Task: estimate the PET-MAD-S 1.6 (machine-learned potential) result for a 2D sheet of ordered Sn₀.₅Ge₀.₅SSe.
Answer: E_form -0.3 eV atom⁻¹

Task: estimate the SevenNet-0 (machine-learned potential) result for ordered CdSi₀.₅Ge₀.₅As₂ in I-4, No. 82.
Answer: E_form -0.1 eV atom⁻¹

Task: estimate the rSCAN result for a 2D sheet of Ga₃TeSeS (remark: doubtful: it includes the strain energy of another functional's geometry).
Answer: E_form -0.6 eV atom⁻¹

Task: estimate the PBE+D3 result for LiBaB₃S₆ in Cc, No. 9.
Answer: E_form -1.0 eV atom⁻¹

Task: estimate the DFT (PBEsol) result for LiBiTi₂O₆ in R3, No. 146.
Answer: E_form -2.5 eV atom⁻¹

Q: What does DFT (PBE) give for V₂MnCoSb₂ in R3m, No. 160?
A: The E_form is -0.2 eV atom⁻¹.

Task: estimate the PET-OMat-S (machine-learned potential) result for ordered GaP₀.₄As₀.₆ in Imm2, No. 44.
Answer: E_form -0.4 eV atom⁻¹

Q: What does DFT (PBEsol) give for Sc₃Al₂InN₆ in Pmm2, No. 25?
A: The E_form is -1.4 eV atom⁻¹.

Task: estimate the DFT (PBEsol) result for NiCuAl₂ in P4/mmm, No. 123 (remark: doubtful: it includes the strain energy of another functional's geometry).
Answer: E_form -0.5 eV atom⁻¹

Q: What does DFT (r2SCAN) give for β-Si3N4 in P63/m?
A: The E_form is -1.3 eV atom⁻¹.
Experimentally, Si3N4 (P63/m) has a formation enthalpy of -828 kJ/mol, or -1.226 eV/atom (powder, 298.15 K, fluorine combustion calorimetry).

Task: estimate the PET-OMat-S (machine-learned potential) result for Pb₂Si₄C₅Ge in Cm, No. 8.
Answer: E_form 0.5 eV atom⁻¹

Q: What does DFT (PBEsol) give for ordered Hf₀.₅Ti₀.₅O₂ in Pc, No. 7 (remark: doubtful)?
A: The E_form is -3.3 eV atom⁻¹.
Experimentally, HfTiO4 (orthorhombic alpha-PbO2 type, disordered, Pbcn) has a formation enthalpy of -2034 kJ/mol, or -3.513 eV/atom (powder, 298 K, oxide-melt solution calorimetry with tabulated oxide enthalpies).

Task: estimate the PW91 result for ordered CdTe₀.₃₇₅Se₀.₆₂₅ in Cm, No. 8 (remark: doubtful: it includes the strain energy of another functional's geometry).
Answer: E_form -0.6 eV atom⁻¹

Q: What does optB88-vdW give for In₂Al₅ in R-3m, No. 166 (remark: doubtful: it includes the strain energy of another functional's geometry)?
A: The E_form is 0.1 eV atom⁻¹.

Q: What does DFT (r2SCAN) give for HfWO4 in Pc?
A: The E_form is -2.8 eV atom⁻¹.

Task: estimate the MACE-MPA-0 (machine-learned potential) result for a 2D sheet of BiSbSe₃ in R3m, No. 160 (1 ML) (remark: doubtful: it includes the strain energy of another functional's geometry).
Answer: E_form -0.3 eV atom⁻¹

Q: What does rSCAN give for In2SeS in P-3m1 (remark: doubtful: it includes the strain energy of another functional's geometry)?
A: The E_form is -0.7 eV atom⁻¹.

Task: estimate the MACE-MPA-0 (machine-learned potential) result for TiSn₃O₈ in C222, No. 21.
Answer: E_form -2.1 eV atom⁻¹

Q: What does DFT (r2SCAN) give for In₂TaVO₈ in Amm2, No. 38 (remark: doubtful: it includes the strain energy of another functional's geometry)?
A: The E_form is -2.4 eV atom⁻¹.

Q: What does SevenNet-l3i5 (machine-learned potential) give for α-WC?
A: The E_form is -0.2 eV atom⁻¹.
Experiment gives it a formation enthalpy of -9.67 kcal/mol (α, 298.15 K).

Q: What does MACE-MPA-0 (machine-learned potential) give for Na2LiTlTe3 in P4/mmm?
A: The E_form is -0.6 eV atom⁻¹.

Task: estimate the DFT (r2SCAN) result for CoNi₂Fe in P4/mmm, No. 123 (remark: doubtful: it includes the strain energy of another functional's geometry).
Answer: E_form -0.1 eV atom⁻¹

Task: estimate the DFT (PBEsol) result for Cs₃HF₂ in Immm, No. 71.
Answer: E_form -1.8 eV atom⁻¹

Task: estimate the DFT (PBEsol) result for In4GaSb2P3 in Cm.
Answer: E_form -0.1 eV atom⁻¹